{"formula": "YSc2N3", "sg": "P-3m1, no. 164", "xc": "r2SCAN+rVV10", "incompressibility [GPa]": 198}
{"formula": "Si2CGe", "sg": "Pmm2, no. 25", "case": "+2.25% shear strain between [100] and [001]", "xc": "DFT-PBE", "nearest-neighbor distance averaged over all atoms [Å]": 2.092, "shortest C–neighbor distance in the first coordination shell [Å]": 1.982, "first-shell C bond distance (max.) [Å]": 2.107}
{"formula": "ZnTe (zinc telluride)", "sg": "P63mc, no. 186", "case": "+1.5% uniaxial strain along [11-20], other dimensions held", "xc": "HSE06@PBE", "computed Eg (direct) [eV]": 2.150, "experimental value": "unstrained ZnTe (F-43m): band gap = 2.26 eV (298 K)"}
{"formula": "Cs2SiF6 (cesium silicofluoride)", "sg": "Fm-3m, no. 225", "case": "at 5 GPa", "xc": "DFT-PBEsol", "minimum optical phonon frequency ω_min at the Γ point (imaginary modes negative) [cm^-1]": 89.40, "average electronic part of the relative permittivity": 2.250, "mean long-wavelength refractive index": 1.500, "linear birefringence (e-ray index minus o-ray index)": 0.000, "experimental value": "Cs2SiF6 (cubic, Fm-3m) at ambient pressure: refractive index = 1.391 (at 589 nm)"}
{"formula": "β-GaS", "sg": "P63/mmc", "case": "+4.5% biaxial strain in the (0001) plane, other dimensions held", "xc": "PET-OMAD-S+D3(BJ) (machine-learned potential)", "total energy per atom referenced to zero strain [meV per atom]": 35.02, "avg. in-plane stress (+ = tension) [GPa]": 5.517}
{"formula": "Hf2TiS3Se3", "case": "freestanding sheet, +1% biaxial strain in its plane", "xc": "SCAN", "electron affinity (EA) [eV]": 5.34}
{"formula": "ZnSnBr6", "case": "freestanding sheet, +1% biaxial strain in its plane", "xc": "PW91", "ionization potential [eV]": 7.27}
{"formula": "GeTi3O8", "sg": "P-4m2", "case": "on the lattice of HfTi3O8", "xc": "DFT-PBE", "remark": "without LO-TO splitting", "top zone-centre optical mode [cm^-1]": 623}
{"formula": "W2MoReS8", "sg": "P-6m2", "case": "+2% biaxial strain in the (0001) plane, other dimensions held", "xc": "GFN1-xTB (tight binding)", "N(E) within ~0.4 eV of EF [states/eV per atom]": 0.220}
{"formula": "Ge3Si3N8", "sg": "C2", "case": "-1.2% biaxial strain in the (010) plane", "xc": "PBE0@PBE", "computed Eg (direct) [eV]": 5.191}
{"formula": "CuPt-ordered InGaSb2", "sg": "R3m, no. 160", "case": "-1.5% biaxial strain in the (0001) plane", "xc": "DFT-PBE", "average volume per atom [Å^3/atom]": 32.5}
{"formula": "HgZn3Te4", "sg": "P3m1", "xc": "DFT-r2SCAN", "computed Eg (direct) [eV]": 0.819}
{"formula": "wolframite indium orthoniobate", "xc": "DFT-PBEsol", "lattice parameter a [Å]": 4.851, "lattice constant b [Å]": 5.797, "unit-cell parameter c [Å]": 5.145, "volumetric mass density [g/cm^3]": 6.238, "nearest-neighbor distance averaged over all atoms [Å]": 1.954, "conventional-cell β [°]": 91.01, "experimental value": "a = 4.836, b = 5.771, c = 5.144 Å (powder X-ray diffraction, on the paper's own axes)"}
{"formula": "ZrTa2Fe", "sg": "P4/mmm, no. 123", "xc": "SevenNet-l3i5 (machine-learned potential)", "VRH shear modulus G [GPa]": 23.83, "polycrystalline Young's modulus (Hill) [GPa]": 68.12, "C11 [GPa]": 195.6, "C12 [GPa]": 152.7, "C13 [GPa]": 146.9, "C33 [GPa]": 173.9}
{"formula": "WMoTe4", "sg": "P-3m1", "case": "-1.6% biaxial strain in the (0001) plane", "xc": "DFT (LDA)", "computed Eg (direct) [eV]": 1.038}
{"formula": "SrAl2HfO6", "sg": "R32, no. 155", "xc": "HSE06@PBE", "computed Eg (direct) [eV]": 5.635}
{"formula": "alpha-NaAlO2", "sg": "R-3m", "case": "+0.5% uniaxial strain along [1-100]", "xc": "PBE+D3", "average volume per atom [Å^3/atom]": 9.5}
{"formula": "HfTa2Nb2C5", "sg": "P-1", "case": "P-1 order", "xc": "DFT-PBEsol", "E_f [eV/atom]": -0.74}
{"formula": "hexagonal-diamond germanium", "sg": "P63/mmc, no. 194", "case": "+3.6% biaxial strain in the (0001) plane", "xc": "LAK", "minimum optical phonon frequency ω_min at the Γ point (imaginary modes negative) [cm^-1]": 61.62}
{"formula": "Fe2In", "sg": "Cmmm, no. 65", "xc": "DFT-PBEsol", "remark": "not the ground state", "average volume per atom [Å^3/atom]": 14.0}
{"formula": "Si2GeN4", "sg": "P1", "case": "-0.5% uniaxial strain along [010]", "xc": "PET-OMat-S (machine-learned potential)", "total energy per atom referenced to zero strain [meV per atom]": 0.242, "uniaxial stress σ (positive in tension) [GPa]": -1.394}
{"formula": "TiCrNb2N4", "sg": "P3m1, no. 156", "case": "at 2.5 GPa", "xc": "WC", "net magnetization [μB per atom]": 0.25}
{"formula": "ZrCuSiAs", "sg": "P4/nmm, no. 129", "case": "-1% biaxial strain in the (001) plane", "xc": "DFT-r2SCAN", "average volume per atom [Å^3/atom]": 16.0}
{"formula": "Al3As2Sb", "sg": "Cm", "case": "+1% biaxial strain in the (001) plane", "xc": "DFT-PBEsol", "total energy per atom referenced to zero strain [meV per atom]": 1.676, "avg. in-plane stress (+ = tension) [GPa]": 1.097}